Calculated properties

compound & symmetry & system & functional & remark & result & measured \\
\hline
LaH$_2$F & #191 & -0.8% [11$\bar{2}$0] uniaxial strain & GGA-PBEsol & - & lattice constant c 4.611 Å; density 3.905 g/cm³; mean distance to the nearest neighbour 2.338 Å; shortest distance from La to its first shell of neighbours 2.306 Å; longest distance from La to its first shell of neighbours 2.388 Å; mean transverse strain 0.132 % & - \\
Hf$_3$ZrO$_8$ & #115 & +2% biaxial strain parallel to (100) & r²SCAN & - & lattice constant c 10.58 Å; density 9.245 g/cm³; mean distance to the nearest neighbour 2.048 Å; shortest distance from O to its first shell of neighbours 2.034 Å; longest distance from O to its first shell of neighbours 2.081 Å; strain normal to the (100) plane -1.532 % & - \\
AlO3Ti & R3c, No. 161 & - & r²SCAN & doubtful & lattice constant c 13.32 Å & - \\
LiSbS$_2$ & #166 & -1% [11$\bar{2}$0] uniaxial strain & GGA-PBEsol & - & lattice constant c 18.58 Å; density 4.066 g/cm³; mean distance to the nearest neighbour 2.679 Å; shortest distance from Sb to its first shell of neighbours 2.731 Å; longest distance from Sb to its first shell of neighbours 2.737 Å; mean transverse strain 0.268 % & - \\
SnPbGe2 & P-4m2 & +0.75% uniaxial strain along [100] & GGA-PBE & - & lattice constant c 6.312 Å; density 6.149 g/cm³; mean distance to the nearest neighbour 2.728 Å; shortest distance from Sn to its first shell of neighbours 2.712 Å; longest distance from Sn to its first shell of neighbours 2.718 Å; mean transverse strain -0.194 % & - \\
carborundum & #156 & -3% biaxial strain parallel to (10$\bar{1}$0) & GGA-PBE & - & lattice constant c 12.30 Å; density 3.318 g/cm³; mean distance to the nearest neighbour 1.859 Å; shortest distance from Si to its first shell of neighbours 1.857 Å; longest distance from Si to its first shell of neighbours 1.888 Å; strain normal to the (10-10) plane 1.097 % & unstrained SiC (phase not stated): density = 3.21 g/cm³ (platelets) \\
ZrTi$_2$N$_3$ & #164 & +3% biaxial strain parallel to (10$\bar{1}$0) & GGA-PBEsol & - & lattice constant c 7.715 Å; density 6.007 g/cm³; mean distance to the nearest neighbour 2.144 Å; shortest distance from N to its first shell of neighbours 2.121 Å; longest distance from N to its first shell of neighbours 2.282 Å; strain normal to the (10-10) plane -1.961 % & - \\
CaHfCd$_6$ & #123 & -0.8% [100] uniaxial strain & GGA-PBEsol & - & lattice constant c 4.527 Å; density 8.577 g/cm³; mean distance to the nearest neighbour 3.015 Å; shortest distance from Ca to its first shell of neighbours 3.076 Å; longest distance from Ca to its first shell of neighbours 3.210 Å; mean transverse strain 0.191 % & - \\
octalithium plumbate & #148 & -2% biaxial strain parallel to (11$\bar{2}$0) & GGA-PBEsol & - & lattice constant c 15.33 Å; density 4.413 g/cm³; mean distance to the nearest neighbour 1.915 Å; shortest distance from O to its first shell of neighbours 1.847 Å; longest distance from O to its first shell of neighbours 2.217 Å; strain normal to the (11-20) plane 1.592 % & unstrained Li8PbO6 (R-3): a = 5.543, c = 15.63 Å (diffraction) \\
MoFeGa$_2$Ge$_2$ & #115 & -1.6% [100] uniaxial strain & LDA & - & lattice constant c 5.784 Å; density 7.992 g/cm³; mean distance to the nearest neighbour 2.486 Å; shortest distance from Fe to its first shell of neighbours 2.527 Å; longest distance from Fe to its first shell of neighbours 2.800 Å; mean transverse strain 0.617 % & - \\
Nb$_2$Cr$_2$CN & #99 & -1.5% [100] uniaxial strain & GGA-PBEsol & - & lattice constant c 7.231 Å; density 7.939 g/cm³; mean distance to the nearest neighbour 2.041 Å; shortest distance from N to its first shell of neighbours 1.977 Å; longest distance from N to its first shell of neighbours 2.261 Å; mean transverse strain 0.401 % & - \\
tungsten mononitride & #186 & -1.2% biaxial strain parallel to (10$\bar{1}$0) & GGA-PBEsol & - & lattice constant c 6.339 Å; density 14.28 g/cm³; mean distance to the nearest neighbour 1.973 Å; shortest distance from N to its first shell of neighbours 1.973 Å; longest distance from N to its first shell of neighbours 2.061 Å; strain normal to the (10-10) plane 1.670 % & unstrained WN (phase not stated): density = 15940 kg/m³ \\
Bi$_2$FeAlO$_6$ & #146 & +2.4% [1$\bar{1}$00] uniaxial strain & GGA-PBE & not the ground state; doubtful & lattice constant c 13.99 Å; longest distance from Bi to its first shell of neighbours 2.786 Å & - \\
Sr2NbTiO6 & P4/mmm & +3% biaxial strain in the (100) plane & LDA & - & lattice constant c 8.087 Å; density 5.388 g/cm³; mean distance to the nearest neighbour 2.123 Å; shortest distance from O to its first shell of neighbours 1.939 Å; longest distance from O to its first shell of neighbours 2.029 Å; strain normal to the (100) plane -1.380 % & - \\
PtNi$_2$RuAl$_2$ & #99 & - & GGA-PBE & doubtful & lattice constant c 9.623 Å & - \\
Sr$_2$TiRuO$_6$ & #87 & -3.6% biaxial strain parallel to (100) & GGA-PBE & - & lattice constant c 7.636 Å; density 5.924 g/cm³; mean distance to the nearest neighbour 2.081 Å; shortest distance from O to its first shell of neighbours 1.891 Å; longest distance from O to its first shell of neighbours 1.976 Å; strain normal to the (100) plane 3.047 % & - \\